Computed values

alpha-alumina, (0001) surface, 6.5 Å slab / PBE (remark: doubtful: it includes the strain energy of another functional's geometry) / surface energy: 1.6 J/m2; vs observed: Al2O3 (R-3c): mean surface energy = 1 J/m² (from equilibrium with liquid nickel, sessile drop)
Li₄C₂S₅O (P1, #1) / PBE / calculated band gap: 1.7 eV
Pb2NiWO6 (Fm-3m) / r2SCAN / mean electron mass: 2.19 m_e
Al₂CuCo (P4/mmm, #123) / PBE / lowest optical phonon at the zone centre (negative if imaginary): 147.6 cm⁻¹
ScLaSb₂O₆ (R3m, #160) / PBE / energy of formation: -2.4 eV/atom
AlIn₂Sc₃N₆ (P2/m, #10) / PBEsol (remark: doubtful) / mean electron mass: 0.28 m_e
Sb₄Se₃Te₃ (C2/m, #12) / PBEsol (remark: without LO-TO splitting) / top optical phonon: 186 cm-1
NbWS2Se2 (P-6m2) / PBE (remark: doubtful) / density of states within about 0.4 eV of the Fermi level: 0.411 states/eV per atom
Sn4As3 (R-3m), In substituting for Sn (3-fold site), 1 in 16 / PW91 (remark: doubtful: the average over energy may be far from the value at the Fermi level itself, and can even change the other way) / density of states within about 0.4 eV of the Fermi level: 0.366 states/eV per atom
rutile titanium dioxide (P4₂/mnm, #136), (1 0 0) surface, 11.5 Å slab / rigid-ion Morse (force field) / surface energy: 1.8 J/m2; vs observed: TiO2 (rutile, P42/mnm): mean surface energy = 2.2 J/m² (calorimetry)
CsCl-type nickel monoaluminide, (1 1 0) surface, 10.2 Å slab / PBEsol / work function: 4.8 eV; vs observed: work function = 4.8 eV (single crystal, (110) face)
antimony, (0001) surface slab, ca. 15 Å thick / PBE / work function: 4.2 eV
cubic cadmium fluoride / PET-OMat-S (machine-learned potential) / volume: 14 Å³/atom; vs observed: volume = 13.03 Å³/atom (diffraction)
Al₅P₂As₂Sb (Imm2, #44), (0 1 0) surface, 6.0 Å slab / LAK (remark: doubtful: it includes the strain energy of another functional's geometry) / surface energy: 0.9 J/m2
AlBN₂ (R3m, #160), (112̄0) surface, 5.7 Å slab / HSE06@PBE / ionization energy: 6.2 eV
beta-gallium selenide (P6₃/mmc, #194) / HSE06 / calculated widest gap near the Fermi level: 1.914 eV / calculated gap between filled and empty levels: 1.914 eV; vs observed: band gap = 2.0 eV